DFT results

LaTaO4 (P-4m2), at 4.5 GPa
functional: SevenNet-0 (machine-learned potential)
volume: 12.1 A^3/atom
experiment: LaTaO4 (Cmc21) at ambient pressure: volume 13.61 Å³/atom (diffraction)

C14 HfAl2 (P63/mmc), -0.8% biaxial strain in the (0001) plane
functional: DFT-PBEsol
a-axis length: 5.167 Å
cell parameter along the c axis: 8.678 Å
D$_{calc}$: 7.695 g/cm3
average nearest-neighbor distance ⟨d$_{NN}$⟩: 2.717 Å
shortest Al nearest-neighbour distance: 2.526 Å
longest Al bond length in the first coordination shell: 2.652 Å
experiment: unstrained HfAl2 (P63/mmc): density 7.532 g/cm³ (X-ray); unstrained HfAl2 (Zn2Mg type, P63/mmc): a = 5.23, c = 8.651 Å

TiRuO$_{3}$ (Cc, No. 9)
functional: r²SCANh
calculated bandgap: 1.66 eV

MnReS4 (P2/m)
functional: LAK
electronic density of states near the Fermi level (within about 0.2 eV): 0.266 states/eV per atom
spin polarisation of the electronic states near the Fermi level: -26.68 %
maximum local spin moment: 1.307 μB